Simulation summary

Sc4Ir2Ga3 (P-3m1) | DFT (PBE) | heat of formation -0.72 eV per atom
NH4GeBr3 (R3m) | r2SCAN+D4 | magnetization M 0.00 μB/atom
Hf5Ti5Ni4Os6 (Pmm2) | r2SCAN meta-GGA | calculated electronic band gap 0.00 eV
CsCo2Te2 (Cmmm) | r2SCAN meta-GGA | volume 27.9 A^3/atom
AuPO4 (C2/c) | HSE06 hybrid DFT | calculated smallest direct gap 3.62 eV | density ρ 5.51 g cm⁻³ | decomposition energy ΔEd (compound minus competing phases) -104 meV/atom
TaF5 (I4/m) | r2SCAN+U | magnetization M 0.00 μB/atom
PbSO4 (Ama2) | HSE06 hybrid DFT | calculated smallest direct gap 5.52 eV
IOF3 (Cm) | diffusion Monte Carlo on cohesion (with LDA's fixed nodes) | atomisation energy per atom calculated with diffusion QMC 2.46 eV per atom
LaHBr2 (P63/mmc) | HSE06 hybrid DFT | calculated smallest direct gap 4.86 eV
trirutile CoTa2O6 | r2SCAN+U | magnetization M 0.00 μB/atom
ZrH2Si2O5 (C2) | HSE06 hybrid DFT | calculated electronic band gap 6.87 eV
TiOF (Pna21) | r2SCAN+U | density ρ 4.02 g cm⁻³ | decomposition energy ΔEd (compound minus competing phases) 30 meV/atom; vs measured: TiOF (rutile, P42/mnm): density = 4.22 g/cm³ (X-ray density, X-ray cell)
LiZrSe2Cl (P-3m1) | r2SCAN+rVV10 | density ρ 4.13 g cm⁻³ | decomposition energy ΔEd (compound minus competing phases) 38 meV/atom | cohesive energy Ec 4.62 eV per atom
FeNiB2 (Pmc21) | r2SCAN meta-GGA | density ρ 7.06 g cm⁻³ | density of states at the Fermi energy 0.465 per eV per atom
KNO2 (Cm) | HSE06 hybrid DFT | calculated electronic band gap 4.56 eV
SrCuAs (P63/mmc) | DFT (PBE) | heat of formation -0.81 eV per atom
Ba2BiH (P4/nmm) | HSE06 hybrid DFT | calculated electronic band gap 1.09 eV
AgI (P63/mmc) | r2SCAN+D4 | volume 28.9 A^3/atom; vs measured: AgI (P6mm): volume = 34.45 Å³/atom (diffraction)
Rb2PtAs2 (Cmcm) | HSE06 hybrid DFT | calculated electronic band gap 1.26 eV
Be3Cd2Si5P10 (C2) | DFT (PBE) | decomposition energy ΔEd (compound minus competing phases) 51 meV/atom
RhAl2 (Fm-3m) | r2SCAN meta-GGA | magnetization M 0.00 μB/atom
TiNbAs (P4/nmm) | r2SCAN meta-GGA | density ρ 7.36 g cm⁻³ | decomposition energy ΔEd (compound minus competing phases) 96 meV/atom | cohesive energy Ec 5.38 eV per atom | density of states at the Fermi energy 0.60 per eV per atom
polarite (Pd2PbBi) | r2SCAN meta-GGA | magnetization M 0.00 μB/atom
Tl2Hg3S4 (C2/c) | HSE06 hybrid DFT | calculated smallest direct gap 1.91 eV